Relaxed structures from a DFT study of interstitial Mn in BN (F-43m)

They can include metastable forms and reference structures, such as a clean host or a free molecule. Learned potentials proposed many of the starting structures, and made any amorphous part.

A periodic cell (B140MnN140, charge -1), relaxed in r2SCAN:
281
Lattice="0 -10.829 -7.2194 10.829 7.2194 0 7.2194 0 10.829" pbc="T T T"
N 0.9 -9.924 -6.321
N 2.707 -8.128 -6.325
N 9.919 -4.508 -6.316
B 3.609 -9.031 -5.421
B 1.807 -7.225 -5.42
B 5.416 -7.229 -5.42
B 7.225 -5.418 -5.417
B 9.03 -3.609 -5.421
B 10.832 -1.804 -5.418
N 4.563 -4.552 -4.561
N 2.703 -9.924 -4.513
N 0.903 -8.122 -4.514
N 4.511 -8.127 -4.518
N 2.712 -6.331 -4.524
N 6.329 -6.333 -4.518
N 8.131 -4.515 -4.519
N 6.347 -2.71 -4.534
N 9.93 -2.707 -4.515
B 1.804 -9.023 -3.609
B 3.615 -7.227 -3.611
B 7.223 -7.228 -3.608
B 5.455 -5.453 -3.609
B 1.821 -5.422 -3.608
B 9.024 -5.418 -3.607
B 3.778 -3.796 -3.581
B 7.243 -3.619 -3.619
B 10.831 -3.61 -3.611
B 9.032 -1.806 -3.613
B 10.833 0 -3.606
N 4.668 -2.768 -2.765
N 2.705 -8.121 -2.707
N 6.315 -8.124 -2.709
N 4.532 -6.341 -2.708
N 8.128 -6.326 -2.705
N 2.792 -4.607 -2.739
N 6.369 -4.543 -2.72
N 9.928 -4.513 -2.706
N 8.134 -2.711 -2.712
N 11.73 -2.708 -2.706
Mn 2.714 -2.62 -2.664
N 6.333 -0.901 -2.715
N 9.928 -0.905 -2.706
N 8.12 0.897 -2.708
N 11.731 0.9 -2.7
B 3.604 -9.02 -1.803
B 5.419 -7.226 -1.801
B 3.627 -5.442 -1.776
B 7.238 -5.432 -1.801
B 10.831 -5.416 -1.806
B 5.49 -3.659 -1.787
B 9.03 -3.615 -1.803
B 12.633 -3.61 -1.807
B 7.238 -1.812 -1.801
B 10.83 -1.806 -1.802
B 5.43 0.016 -1.815
B 9.018 -0.01 -1.8
B 12.634 0.003 -1.792
B 7.223 1.806 -1.805
B 10.797 1.769 -1.786
B 1.556 -3.602 -1.562
B 4.086 -2.118 -1.459
N 4.505 -8.12 -0.9
N 8.114 -8.114 -0.906
N 2.703 -6.327 -0.883
N 6.322 -6.323 -0.899
N 9.929 -6.319 -0.901
N 4.555 -4.545 -0.927
N 8.135 -4.522 -0.897
N 11.731 -4.513 -0.902
N 6.379 -2.719 -0.886
N 9.928 -2.711 -0.9
N 13.532 -2.707 -0.902
N 0.878 -0.885 -0.907
N 4.59 -0.855 -0.874
N 8.126 -0.908 -0.899
N 11.726 -0.908 -0.896
N 6.33 0.909 -0.907
N 9.904 0.877 -0.893
N 8.117 2.705 -0.898
N 9.89 4.512 -0.874
N 2.464 -2.788 -0.764
N 11.648 2.613 -0.83
B 3.87 -3.279 -0.32
B 5.4 -9.012 -0.001
B 3.602 -7.215 0.01
B 7.213 -7.215 0.001
B 5.402 -5.418 0.01
B 9.029 -5.419 0.003
B 12.633 -5.415 -0.002
B 7.24 -3.618 0.013
B 10.83 -3.612 0.002
B 14.434 -3.607 -0.001
B 1.742 -1.796 0.04
B 5.464 -1.793 0.041
B 9.024 -1.813 0.007
B 12.631 -1.804 0.005
B 3.607 -0.009 -0.013
B 7.229 0.002 0.005
B 10.818 -0.016 0.016
B 5.415 1.799 -0.006
B 9.015 1.798 0.009
B 7.216 3.606 0
B 9.01 5.415 0.01
B 12.633 1.786 0.073
B 10.78 3.598 0.053
N 6.303 -8.109 0.903
N 4.502 -6.318 0.909
N 8.122 -6.318 0.904
N 11.732 -6.318 0.902
N 6.318 -4.516 0.907
N 9.931 -4.515 0.907
N 13.534 -4.513 0.902
N 4.551 -2.673 0.935
N 8.132 -2.714 0.916
N 11.729 -2.711 0.906
N 15.333 -2.702 0.901
N 2.699 -0.901 0.9
N 6.355 -0.888 0.924
N 9.917 -0.916 0.911
N 13.531 -0.908 0.91
N 4.511 0.9 0.897
N 8.121 0.902 0.907
N 11.702 0.861 0.927
N 6.314 2.703 0.899
N 9.898 2.697 0.927
N 8.111 4.511 0.908
N 11.68 4.509 0.945
N 13.453 2.623 0.989
B 7.204 -9.008 1.799
B 5.401 -7.208 1.806
B 9.023 -7.219 1.803
B 7.215 -5.414 1.807
B 10.83 -5.417 1.806
B 5.4 -3.611 1.807
B 9.027 -3.614 1.813
B 12.635 -3.61 1.805
B 16.234 -3.601 1.802
B 3.606 -1.815 1.8
B 7.228 -1.806 1.818
B 10.827 -1.81 1.812
B 14.435 -1.802 1.806
B 1.804 -0.001 1.802
B 5.415 -0.001 1.805
B 9.021 -0.003 1.81
B 12.625 -0.01 1.822
B 7.215 1.802 1.804
B 10.821 1.794 1.821
B 14.394 1.816 1.8
B 9.01 3.608 1.816
B 12.634 3.567 1.801
B 10.812 5.409 1.821
N 6.308 -9.917 2.704
N 8.12 -8.118 2.705
N 6.315 -6.314 2.711
N 9.927 -6.318 2.707
N 4.505 -4.513 2.711
N 8.122 -4.514 2.711
N 11.733 -4.515 2.707
N 15.337 -4.51 2.705
N 6.316 -2.708 2.711
N 9.927 -2.711 2.714
N 13.538 -2.709 2.706
N 4.505 -0.898 2.705
N 8.121 -0.9 2.714
N 11.727 -0.913 2.716
N 15.338 -0.901 2.71
N 6.311 0.906 2.705
N 9.917 0.902 2.711
N 13.53 0.877 2.735
N 8.113 2.707 2.708
N 11.704 2.7 2.734
N 9.909 4.513 2.719
N 13.532 4.507 2.706
N 11.727 6.319 2.709
B 7.212 -10.821 3.602
B 9.024 -9.031 3.6
B 7.218 -7.215 3.609
B 10.829 -7.228 3.601
B 5.406 -5.41 3.608
B 9.024 -5.413 3.612
B 12.638 -5.419 3.603
B 7.212 -3.607 3.606
B 10.832 -3.61 3.611
B 14.446 -3.609 3.602
B 5.402 -1.803 3.601
B 9.022 -1.798 3.607
B 12.64 -1.807 3.608
B 16.244 -1.799 3.605
B 3.605 0 3.606
B 7.208 0.004 3.603
B 10.828 0.008 3.603
B 14.435 -0.002 3.615
B 5.41 1.804 3.607
B 9.019 1.814 3.602
B 12.628 1.799 3.612
B 10.822 3.609 3.612
B 14.433 3.607 3.602
B 12.633 5.408 3.601
N 8.124 -6.313 4.515
N 11.734 -6.327 4.501
N 6.317 -4.509 4.516
N 9.929 -4.509 4.515
N 13.547 -4.516 4.5
N 4.508 -2.705 4.511
N 8.104 -2.7 4.5
N 11.745 -2.708 4.503
N 15.349 -2.706 4.504
N 6.294 -0.896 4.497
N 9.926 -0.876 4.49
N 13.542 -0.908 4.516
N 17.148 -0.899 4.512
N 4.503 0.908 4.509
N 8.108 0.923 4.493
N 11.73 0.903 4.514
N 15.344 0.903 4.516
N 9.919 2.717 4.507
N 13.534 2.707 4.513
N 11.73 4.514 4.513
N 13.532 6.317 4.509
B 7.225 -5.405 5.422
B 10.831 -5.435 5.395
B 5.411 -3.607 5.415
B 9.012 -3.583 5.407
B 12.663 -3.609 5.391
B 7.184 -1.798 5.39
B 10.85 -1.779 5.381
B 14.455 -1.806 5.404
B 5.399 0.007 5.408
B 12.64 0.004 5.411
B 16.249 0.005 5.414
B 9.015 0.053 5.368
B 7.209 1.815 5.411
B 10.827 1.822 5.399
B 14.439 1.808 5.411
B 9.024 3.609 5.413
B 12.635 3.611 5.41
B 14.436 5.416 5.41
N 9.888 -2.604 6.206
N 8.037 -0.842 6.248
N 8.134 -4.496 6.334
N 6.311 -2.704 6.32
N 11.744 -0.895 6.307
N 15.35 -0.901 6.314
N 6.293 0.921 6.31
N 9.925 0.945 6.279
N 13.542 0.905 6.314
N 17.152 0.906 6.321
N 11.734 2.714 6.312
N 15.34 2.708 6.317
N 13.536 4.515 6.315
N 15.334 6.321 6.314
B 9.075 -1.532 6.982
B 7.205 -3.617 7.249
B 12.673 -1.801 7.186
B 7.181 0.034 7.213
B 10.838 0.042 7.197
B 14.445 0.001 7.216
B 9.015 1.819 7.207
B 12.641 1.812 7.213
B 16.237 1.8 7.223
B 10.831 3.609 7.216
B 14.439 3.613 7.216
B 16.238 5.419 7.218
N 9.834 -0.736 7.967
N 6.298 -0.889 8.118
N 8.087 0.936 8.11
N 11.745 0.918 8.11
N 9.925 2.709 8.117
N 13.541 2.712 8.119
N 17.123 2.687 8.131
N 15.338 4.513 8.121
N 7.996 -2.774 8.24
B 7.181 -1.793 9.047
B 9.005 0.018 8.985
B 10.83 1.8 9.015
B 12.635 3.608 9.02
B 16.233 3.607 9.033
B 14.438 5.415 9.021
N 9.925 0.897 9.911
N 11.732 2.704 9.92
N 13.537 4.51 9.923

A periodic cell (B64MnN64, charge -1), relaxed in r2SCAN with forces of up to 0.35 eV/Å left:
129
Lattice="-7.2194 0 7.2194 0 7.2194 7.2194 -7.2194 7.2194 0" pbc="T T T"
B -1.777 1.791 0.031
B -3.594 3.609 0.032
B -5.532 7.072 1.688
B -1.796 3.588 1.823
B -3.623 5.373 1.796
B -7.231 8.981 1.796
N -2.703 2.681 2.715
N -4.523 4.47 2.708
N -6.401 6.204 2.685
N -8.134 8.08 2.707
B -3.903 6.977 3.474
B -5.623 8.704 3.473
B -7.198 3.605 3.626
B -3.611 3.583 3.617
B -5.46 5.346 3.617
B -8.999 5.404 3.625
B -1.822 5.396 3.618
B -7.258 7.146 3.617
B -9.021 8.992 3.617
B -7.209 10.782 3.617
N -4.508 2.683 4.524
N -6.319 4.477 4.535
N -2.711 4.484 4.517
N -8.127 6.284 4.534
N -9.922 8.097 4.525
N -8.121 9.894 4.517
N -4.574 6.207 4.554
N -6.395 8.032 4.552
B -7.194 1.796 5.447
B -8.984 3.62 5.45
B -5.408 3.585 5.438
B -10.809 5.411 5.446
B -7.21 5.394 5.444
B -3.619 5.382 5.427
B -9.018 7.198 5.437
B -5.418 7.188 5.426
B -10.824 9.001 5.43
B -7.223 8.986 5.425
B -9.021 10.803 5.416
B -7.218 12.604 5.403
B -3.543 9.064 5.56
N -6.296 2.688 6.347
N -4.507 4.486 6.335
N -9.915 6.309 6.345
N -2.707 6.301 6.307
N -11.725 8.098 6.329
N -8.118 8.099 6.335
N -4.495 8.11 6.326
N -9.919 9.904 6.321
N -6.303 9.896 6.307
N -8.118 11.707 6.305
N -8.1 4.507 6.356
N -6.314 6.291 6.351
B -5.409 5.387 7.244
B -1.81 5.4 7.204
B -10.832 7.203 7.243
B -7.218 7.197 7.244
B -3.603 7.198 7.222
B -0.011 7.192 7.204
B -12.62 8.991 7.243
B -9.007 9.005 7.225
B -5.407 9.001 7.221
B -10.821 10.817 7.224
B -7.204 10.796 7.202
B -5.41 12.591 7.202
B -7.202 3.59 7.252
B -9.014 5.405 7.254
N -8.113 2.684 8.141
N -9.919 4.492 8.141
N -11.751 6.25 8.078
N -4.503 6.299 8.129
N -13.573 8.073 8.078
N -9.909 8.116 8.127
N -6.306 8.102 8.129
N -2.701 8.1 8.128
N -11.711 9.917 8.127
N -8.092 9.915 8.107
N -4.505 9.903 8.128
N -9.911 11.73 8.107
N -6.318 11.693 8.107
N -8.131 13.505 8.107
N -6.303 4.483 8.153
N -8.121 6.303 8.155
B -7.214 5.391 9.046
B -5.406 7.199 9.034
B -7.207 9.006 9.026
B -3.604 9.001 9.032
B -10.679 9.15 8.989
B -5.416 10.798 9.023
B -8.967 10.857 9.018
B -10.818 12.617 9.025
B -7.245 12.578 9.016
B -9.027 14.406 9.023
B -9.049 7.217 9.062
B -12.609 10.776 9.061
N -8.118 4.487 9.941
N -9.967 6.264 9.916
N -6.307 6.299 9.936
N -12.065 7.758 9.879
N -8.094 8.107 9.937
N -4.505 8.101 9.936
N -13.56 9.858 9.915
N -6.307 9.905 9.933
N -9.778 10.048 9.894
N -11.717 11.728 9.937
N -8.099 11.723 9.928
N -9.92 13.515 9.934
B -7.21 7.198 10.839
Mn -10.997 8.819 10.785
B -5.409 9.002 10.841
B -12.626 12.615 10.838
B -10.821 14.416 10.84
B -8.892 9.041 10.875
B -10.781 10.928 10.873
N -8.116 6.292 11.728
N -6.308 8.104 11.745
N -13.531 11.707 11.726
N -11.72 13.517 11.744
N -8.054 9.959 11.766
N -9.865 11.77 11.766
N -9.695 8.235 11.879
N -11.587 10.124 11.879
B -8.992 7.214 12.643
B -12.61 10.83 12.641
B -12.629 14.414 12.645
N -13.539 13.504 13.524
N -8.096 8.102 13.564
N -9.875 9.949 13.618
N -11.72 11.725 13.561

A periodic cell (B64MnN64, charge +1), relaxed in r2SCAN with forces of up to 0.10 eV/Å left:
129
Lattice="-7.2194 0 7.2194 0 7.2194 7.2194 -7.2194 7.2194 0" pbc="T T T"
B -1.795 1.787 0.009
B -3.58 3.585 0.05
B -3.602 1.806 1.807
B -5.408 3.607 1.813
B -1.796 3.598 1.819
B -7.212 5.41 1.81
B -3.599 5.411 1.824
B -9.013 7.213 1.807
B -5.413 7.208 1.809
B -7.224 9.007 1.798
N -2.703 2.7 2.712
N -4.506 4.508 2.713
N -6.313 6.307 2.711
N -8.119 8.111 2.708
B -3.594 0.033 3.595
B -5.414 1.813 3.61
B -7.213 3.607 3.618
B -3.606 3.604 3.615
B -0.04 3.583 3.592
B -8.998 5.428 3.63
B -5.411 5.407 3.616
B -1.803 5.408 3.619
B -7.219 7.205 3.611
B -3.607 7.208 3.617
B -9.029 9.012 3.611
B -5.446 8.97 3.578
N -4.509 2.703 4.515
N -6.313 4.507 4.518
N -2.704 4.506 4.517
N -8.106 6.322 4.522
N -4.509 6.311 4.516
N -9.92 8.121 4.516
N -6.328 8.1 4.511
N -8.141 9.901 4.512
B -7.216 1.801 5.422
B -8.98 3.579 5.448
B -5.41 3.604 5.42
B -7.206 5.409 5.426
B -3.606 5.408 5.42
B -9.002 7.236 5.419
B -5.412 7.207 5.419
B -1.799 7.209 5.425
B -10.828 9.02 5.419
B -7.252 8.985 5.415
B -3.6 8.993 5.434
B -5.665 10.626 5.362
B -9.032 10.819 5.422
B -7.244 12.618 5.441
B -10.574 5.347 5.69
N -6.311 2.7 6.32
N -8.095 4.503 6.343
N -4.508 4.507 6.321
N -6.311 6.314 6.324
N -2.703 6.311 6.319
N -11.728 8.117 6.318
N -8.12 8.119 6.326
N -4.509 8.112 6.324
N -9.927 9.92 6.323
N -8.136 11.722 6.336
N -9.863 6.38 6.374
N -6.35 9.873 6.369
B -7.208 3.597 7.228
B -5.409 5.411 7.22
B -10.828 7.237 7.246
B -7.212 7.217 7.226
B -3.6 7.215 7.221
B -12.634 9.013 7.218
B -9.025 9.027 7.228
B -5.402 9.007 7.241
B -10.827 10.823 7.219
B -7.233 10.833 7.246
B -9.021 12.629 7.225
B -7.21 14.425 7.221
B -12.605 5.428 7.25
B -8.977 5.408 7.271
N -8.116 2.696 8.124
N -6.318 4.507 8.119
N -11.721 6.329 8.145
N -8.111 6.318 8.135
N -4.505 6.323 8.115
N -13.532 8.109 8.12
N -9.923 8.125 8.132
N -6.315 8.125 8.123
N -2.7 8.113 8.125
N -11.732 9.915 8.118
N -8.121 9.927 8.133
N -4.505 9.917 8.132
N -9.917 11.728 8.118
N -6.308 11.727 8.125
N -8.114 13.527 8.123
N -9.896 4.503 8.155
B -5.437 3.595 8.997
B -7.233 5.404 9.015
B -3.578 5.428 8.995
B -9.024 7.219 9.039
B -5.406 7.252 8.996
B -10.836 8.998 9.009
B -7.217 9.029 9.035
B -9.007 10.836 9.02
N -11.721 11.735 9.832
N -8.124 4.504 9.926
N -9.92 6.315 9.937
N -6.369 6.353 9.875
N -11.733 8.104 9.921
N -8.125 8.124 9.934
N -4.506 8.142 9.908
N -13.543 9.913 9.917
N -9.899 9.896 9.907
N -6.316 9.928 9.929
N -8.118 11.728 9.935
N -9.919 13.53 9.933
B -5.399 5.656 10.665
B -10.822 10.691 10.69
B -7.24 7.238 10.842
B -9.008 9.007 10.849
N -11.805 13.674 11.625
N -8.12 6.311 11.737
N -9.922 8.112 11.738
N -6.332 8.138 11.732
N -11.766 9.821 11.708
N -8.111 9.916 11.741
N -13.667 11.638 11.787
Mn -11.746 11.765 11.781
N -9.81 11.758 11.824
B -5.428 7.24 12.624
N -8.114 8.11 13.539
N -9.919 9.911 13.545
N -13.518 13.518 13.529
N -11.604 11.795 13.686

A periodic cell (B64MnN64, charge +2, net moment 1 μB), relaxed in HSE06 with forces of up to 0.16 eV/Å left:
129
Lattice="-7.2194 0 7.2194 0 7.2194 7.2194 -7.2194 7.2194 0" pbc="T T T"
B -3.607 1.806 1.807
B -0.028 1.778 1.778
B -5.41 3.616 1.811
B -1.817 3.602 1.8
B -7.22 5.419 1.807
B -3.606 5.42 1.818
B -5.424 7.209 1.8
N -2.711 2.705 2.704
N -4.51 4.516 2.708
N -6.32 6.314 2.704
N -8.133 8.112 2.699
B -5.41 1.81 3.616
B -1.817 1.799 3.602
B -7.216 3.616 3.616
B -3.612 3.61 3.61
B -0.074 3.556 3.556
B -9.005 5.444 3.623
B -5.416 5.413 3.61
B -1.815 5.414 3.613
B -10.801 7.241 3.623
B -7.226 7.209 3.602
B -3.612 7.21 3.613
B -5.47 8.951 3.555
N -4.51 2.71 4.514
N -6.316 4.516 4.514
N -2.708 4.513 4.511
N -8.106 6.337 4.52
N -4.513 6.318 4.511
N -9.908 8.139 4.52
N -6.332 8.107 4.502
N -8.138 9.913 4.503
B -5.634 10.61 5.338
B -7.219 1.806 5.42
B -3.606 1.817 5.42
B -9.005 3.622 5.444
B -5.416 3.61 5.414
B -1.815 3.613 5.414
B -7.208 5.42 5.42
B -3.612 5.414 5.415
B -0.036 5.434 5.435
B -12.623 7.24 5.444
B -5.413 7.21 5.414
B -1.807 7.218 5.423
B -8.978 7.267 5.43
B -7.249 8.996 5.405
B -3.592 8.99 5.435
B -10.636 5.608 5.612
N -6.32 2.705 6.313
N -8.106 4.521 6.336
N -4.513 4.513 6.316
N -6.311 6.323 6.321
N -2.709 6.317 6.316
N -11.724 8.139 6.336
N -8.102 8.143 6.329
N -4.511 8.12 6.317
N -9.922 9.934 6.321
N -6.346 9.899 6.342
N -8.125 11.734 6.317
N -9.82 6.425 6.423
B -5.424 1.799 7.21
B -10.802 3.622 7.241
B -7.226 3.602 7.21
B -3.612 3.612 7.211
B -12.622 5.443 7.241
B -5.413 5.414 7.211
B -1.807 5.421 7.219
B -7.2 7.229 7.229
B -3.605 7.218 7.219
B -0.007 7.217 7.218
B -9.016 9.045 7.229
B -5.395 9.015 7.239
B -1.809 9.018 7.218
B -7.23 10.85 7.239
B -8.978 5.429 7.267
B -10.816 7.267 7.267
N -8.133 2.7 8.111
N -9.907 4.521 8.138
N -6.331 4.504 8.106
N -11.724 6.338 8.138
N -8.102 6.331 8.141
N -4.511 6.319 8.119
N -13.545 8.112 8.111
N -9.914 8.143 8.141
N -6.304 8.131 8.129
N -2.712 8.119 8.118
N -11.741 9.914 8.106
N -8.115 9.941 8.129
N -4.508 9.935 8.119
N -9.926 11.734 8.119
N -6.31 11.737 8.119
N -8.125 13.533 8.118
B -5.469 3.556 8.952
B -7.249 5.404 8.996
B -3.592 5.433 8.991
B -9.016 7.229 9.046
B -5.396 7.239 9.015
B -1.809 7.217 9.019
B -10.841 8.996 8.996
B -7.208 9.038 9.037
B -9.006 10.849 9.015
N -11.771 11.694 9.829
N -8.138 4.504 9.912
N -9.922 6.323 9.933
N -6.347 6.343 9.897
N -11.741 8.107 9.912
N -8.114 8.131 9.94
N -4.508 8.121 9.934
N -13.566 9.898 9.896
N -9.902 9.899 9.897
N -6.312 9.933 9.932
N -8.124 11.736 9.934
N -9.934 13.53 9.932
B -5.63 5.346 10.614
B -10.899 10.616 10.616
B -7.231 7.239 10.851
B -9.006 9.015 10.851
N -8.125 6.319 11.732
N -9.926 8.12 11.733
N -6.31 8.121 11.736
N -11.772 9.829 11.691
N -8.124 9.935 11.736
N -13.635 11.693 11.691
Mn -11.705 11.76 11.762
N -9.838 11.839 11.839
N -11.626 13.626 11.839
N -8.126 8.119 13.532
N -9.934 9.934 13.529
N -13.531 13.53 13.529
N -11.623 11.841 13.627

A periodic cell (B64MnN64, charge +1), relaxed in HSE06 with forces of up to 0.15 eV/Å left:
129
Lattice="-7.2194 0 7.2194 0 7.2194 7.2194 -7.2194 7.2194 0" pbc="T T T"
B -3.594 3.597 0.032
B -0.009 1.795 1.788
B -1.806 3.603 1.807
B -3.609 5.414 1.814
B -5.421 7.216 1.802
N -2.713 2.703 2.699
N -4.516 4.509 2.702
N -6.321 6.311 2.699
N -8.126 8.116 2.695
B -3.593 0.038 3.585
B -1.819 1.796 3.599
B -3.615 3.606 3.604
B -0.049 3.579 3.585
B -8.998 5.436 3.596
B -5.419 5.41 3.604
B -1.812 5.408 3.608
B -7.228 7.208 3.598
B -3.617 7.213 3.608
B -5.448 8.979 3.578
N -4.518 2.705 4.505
N -6.322 4.508 4.506
N -2.714 4.506 4.506
N -8.121 6.318 4.506
N -4.519 6.312 4.506
N -9.928 8.124 4.504
N -6.344 8.095 4.502
N -8.156 9.896 4.503
B -5.689 10.573 5.342
B -3.618 1.804 5.409
B -8.995 3.579 5.428
B -5.419 3.606 5.409
B -1.823 3.599 5.412
B -7.219 5.409 5.412
B -3.615 5.41 5.408
B -9.014 7.233 5.405
B -5.425 7.206 5.41
B -1.81 7.212 5.412
B -7.269 8.978 5.408
B -3.629 8.998 5.428
B -7.249 12.605 5.429
B -10.665 5.401 5.652
N -6.32 2.703 6.31
N -8.116 4.505 6.322
N -4.517 4.509 6.31
N -6.325 6.311 6.313
N -2.712 6.313 6.307
N -11.737 8.121 6.31
N -8.135 8.112 6.317
N -4.523 8.106 6.32
N -9.937 9.92 6.314
N -8.146 11.721 6.328
N -9.875 6.37 6.352
N -6.375 9.864 6.377
B -5.423 1.799 7.211
B -7.22 3.6 7.216
B -3.616 3.607 7.209
B -12.622 5.43 7.241
B -5.418 5.412 7.208
B -1.809 5.413 7.21
B -10.84 7.24 7.239
B -7.224 7.212 7.218
B -3.61 7.218 7.207
B -9.037 9.024 7.219
B -5.417 9.002 7.236
B -1.806 9.014 7.213
B -7.244 10.828 7.237
B -8.995 5.406 7.253
N -8.126 2.701 8.112
N -9.909 4.507 8.141
N -6.324 4.509 8.111
N -11.732 6.332 8.136
N -8.122 6.315 8.124
N -4.512 6.327 8.101
N -13.54 8.114 8.109
N -9.934 8.125 8.124
N -6.326 8.12 8.118
N -2.71 8.119 8.11
N -11.738 9.922 8.112
N -8.132 9.924 8.124
N -4.516 9.921 8.119
N -9.923 11.733 8.104
N -6.318 11.728 8.115
N -8.121 13.532 8.108
B -5.433 3.601 8.995
B -7.239 5.402 9.008
B -3.58 5.444 8.974
B -9.033 7.217 9.029
B -1.798 7.224 9.008
B -5.413 7.252 8.987
B -10.846 9.009 9.008
B -7.227 9.025 9.027
B -3.611 9.03 9.013
B -9.008 10.836 9
B -5.418 10.828 9.02
B -7.217 12.634 9.014
N -11.711 11.763 9.827
N -8.133 4.505 9.916
N -9.93 6.316 9.927
N -6.366 6.35 9.874
N -11.741 8.111 9.915
N -8.133 8.121 9.926
N -4.513 8.141 9.901
N -13.546 9.919 9.909
N -9.907 9.899 9.896
N -6.324 9.927 9.919
N -8.12 11.732 9.915
N -9.92 13.543 9.913
B -5.363 5.659 10.635
B -10.693 10.819 10.695
B -7.244 7.233 10.834
B -9.018 9.007 10.838
B -5.421 9.032 10.82
B -7.218 10.828 10.824
N -11.784 13.662 11.643
N -8.126 6.308 11.726
N -9.936 8.118 11.728
N -6.337 8.135 11.722
N -8.119 9.917 11.728
N -9.84 11.722 11.735
N -11.823 9.813 11.752
N -13.681 11.607 11.789
Mn -11.783 11.742 11.766
B -5.439 7.243 12.619
B -7.223 9.022 12.63
N -8.124 8.115 13.526
N -9.935 9.92 13.529
N -13.53 13.519 13.517
N -11.627 11.806 13.666
B -7.22 7.211 14.427

A periodic cell (B64MnN64, net moment 1 μB), relaxed in HSE06 with forces of up to 0.13 eV/Å left:
129
Lattice="-7.2194 0 7.2194 0 7.2194 7.2194 -7.2194 7.2194 0" pbc="T T T"
B -1.793 0.014 1.779
B -3.609 5.416 1.807
N -2.714 2.707 2.693
N -4.516 4.511 2.7
N -6.318 6.312 2.693
N -8.125 8.12 2.689
B -3.572 0.052 3.592
B -1.821 1.796 3.598
B -3.614 3.607 3.601
B -0.067 3.566 3.591
B -5.418 5.412 3.602
B -1.81 5.406 3.607
B -8.974 5.454 3.592
B -7.231 7.204 3.598
B -3.619 7.216 3.607
B -5.46 8.959 3.591
N -4.515 2.706 4.506
N -6.32 4.511 4.506
N -2.715 4.504 4.507
N -8.111 6.328 4.505
N -4.521 6.311 4.507
N -9.917 8.135 4.505
N -6.367 8.069 4.503
N -8.176 9.878 4.504
B -5.753 10.491 5.326
B -5.418 0.02 5.405
B -3.613 1.806 5.413
B -9.006 3.608 5.406
B -5.417 3.609 5.41
B -1.825 3.593 5.416
B -7.22 5.413 5.413
B -3.615 5.411 5.408
B -9.011 7.235 5.414
B -5.433 7.201 5.415
B -1.812 7.213 5.406
B -7.282 8.963 5.418
B -3.669 8.994 5.423
B -7.251 12.577 5.423
B -10.74 5.502 5.54
N -6.318 2.707 6.31
N -8.118 4.512 6.318
N -4.516 4.51 6.314
N -6.326 6.307 6.322
N -2.712 6.313 6.306
N -9.871 6.374 6.348
N -11.733 8.128 6.318
N -8.14 8.105 6.331
N -4.53 8.088 6.338
N -9.939 9.919 6.322
N -8.156 11.715 6.338
N -6.407 9.839 6.413
B -5.419 1.803 7.215
B -10.822 3.63 7.218
B -7.222 3.607 7.215
B -3.614 3.609 7.216
B -12.615 5.424 7.218
B -9.005 5.416 7.24
B -5.417 5.412 7.215
B -1.808 5.412 7.209
B -10.829 7.239 7.24
B -7.225 7.207 7.231
B -3.615 7.217 7.209
B -9.038 9.02 7.231
B -5.427 8.995 7.245
B -7.25 10.818 7.246
N -8.13 2.706 8.103
N -9.912 4.515 8.132
N -6.321 4.509 8.118
N -11.73 6.333 8.132
N -8.117 6.313 8.136
N -4.508 6.327 8.103
N -13.54 8.115 8.103
N -9.932 8.128 8.136
N -6.326 8.111 8.135
N -2.71 8.127 8.1
N -11.736 9.924 8.117
N -8.135 9.919 8.135
N -4.518 9.93 8.109
N -9.918 11.738 8.103
N -6.315 11.727 8.109
N -8.117 13.536 8.1
B -7.227 1.799 9.003
B -9.03 3.61 9.015
B -5.423 3.602 9.006
B -7.226 5.4 9.027
B -3.572 5.454 8.972
B -12.635 7.215 9.015
B -9.029 7.216 9.037
B -5.411 7.242 9.003
B -10.845 9.019 9.027
B -7.227 9.019 9.037
B -3.611 9.038 9.004
B -9.003 10.834 9.003
B -5.416 10.829 9.013
B -7.208 12.634 9.004
N -11.689 11.776 9.814
N -8.139 4.502 9.913
N -9.931 6.315 9.929
N -6.331 6.342 9.903
N -11.743 8.105 9.913
N -8.129 8.117 9.937
N -4.506 8.142 9.905
N -13.552 9.912 9.908
N -9.903 9.914 9.903
N -6.319 9.926 9.92
N -8.104 11.739 9.906
N -9.904 13.561 9.903
B -5.289 5.639 10.66
B -10.607 10.957 10.659
B -7.23 7.22 10.841
B -9.025 9.016 10.841
B -5.415 9.03 10.821
B -7.215 10.83 10.821
N -8.126 6.302 11.727
N -9.943 8.119 11.727
N -6.323 8.13 11.724
N -8.116 9.923 11.725
N -9.806 11.777 11.702
N -11.689 13.66 11.7
N -11.921 9.717 11.814
N -13.745 11.544 11.813
Mn -11.847 11.617 11.751
B -7.221 9.024 12.628
N -8.125 8.12 13.518
N -9.946 9.935 13.508
N -13.529 13.518 13.507
N -11.622 11.841 13.635
B -7.217 7.21 14.415
B -9.035 9.028 14.416
